DFT results

1. orthorhombic Cr3Co4B7 (Cmcm): GGA-PBE maximum site-projected spin moment 1.750 Bohr magnetons
2. orthorhombic FeTaO4 (iron orthotantalate) (F222): GGA-PBE maximum site-projected spin moment 3.570 Bohr magnetons; vs measured: FeTaO4 (P42/mnm): ordered moment 2.96 μB (for Fe, 77 K)
3. NiO (R-3m): WC maximum site-projected spin moment 1.295 Bohr magnetons; vs measured: ordered moment 1.8 μB (NaCl type, rhombohedrally distorted, for Ni)
4. NiCr2PtO6 (Cmmm): PBE+U maximum site-projected spin moment 2.860 Bohr magnetons
5. tetragonal Mn6PbGeC2 (P4/mmm): DFT-LDA maximum site-projected spin moment 1.881 Bohr magnetons
6. rhombohedral Fe3Co3Si2 (R3m), -1.5% biaxial strain in the (0001) plane: GGA-PBEsol maximum site-projected spin moment 2.663 Bohr magnetons, total energy per atom referenced to zero strain 8.441 meV/atom, direction-averaged in-plane stress σip (positive for tension) -7.912 GPa
7. tetragonal Pb2HfRuO6 (I4/m): HSE03 maximum site-projected spin moment 1.474 Bohr magnetons
8. trigonal LiCrS2 (P-3m1), on the lattice of LiTiS2: GGA-PBEsol maximum site-projected spin moment 2.825 Bohr magnetons; vs measured: unstrained LiCrS2 (P-3m1): ordered moment 2.26 μB (powder, for Cr, neutron diffraction)
9. VSSe, two-dimensional (2D) nanosheet, on the lattice of MoSSe: HSEsol maximum site-projected spin moment 1.152 Bohr magnetons
10. Co7Zn5B3 (Pmma): GGA-PBE maximum site-projected spin moment 0.000 Bohr magnetons
11. orthorhombic CoNiF4 (Cmmm), +3.6% biaxial strain in the (001) plane: GGA-PBEsol maximum site-projected spin moment 2.613 Bohr magnetons
12. Na5NiSC2 (P4/mmm): DFT-LDA maximum site-projected spin moment 0.480 Bohr magnetons
13. rhombohedral Ti2Mn6AgO13 (R-3): r²SCAN maximum site-projected spin moment 3.930 Bohr magnetons
14. BiVBr6, two-dimensional (2D) nanosheet, +3% uniaxial strain along a shortest lattice vector: GGA-PBEsol maximum site-projected spin moment 1.871 Bohr magnetons
15. BaFe2P2I2 (Immm): GGA-PBEsol maximum site-projected spin moment 1.209 Bohr magnetons
16. orthorhombic NbMnAs5 (Pnma): GGA-PBE maximum site-projected spin moment 2.800 Bohr magnetons
17. triclinic Na6MnV2F18 (P1): PBE+U maximum site-projected spin moment 2.980 Bohr magnetons
18. Zn2MnFeF10 (P21/c): PBE+U maximum site-projected spin moment 4.430 Bohr magnetons
19. orthorhombic ScAg2FeF7 (Imma): PBE+U maximum site-projected spin moment 3.780 Bohr magnetons
20. CuSnF6 (P-1): r²SCAN maximum site-projected spin moment 0.805 Bohr magnetons
21. Sr3MnRuO6 (R-3c): PBE+U maximum site-projected spin moment 4.520 Bohr magnetons
22. rhombohedral Li2CoMn3O8 (R3m): GGA-PBEsol maximum site-projected spin moment 2.670 Bohr magnetons
23. cubic Fe8Ni15C6 (Fm-3m): GGA-PBE maximum site-projected spin moment 1.860 Bohr magnetons
24. tetragonal VHfZrNbO8 (I-4), at 4.5 GPa: AM05 maximum site-projected spin moment 1.417 Bohr magnetons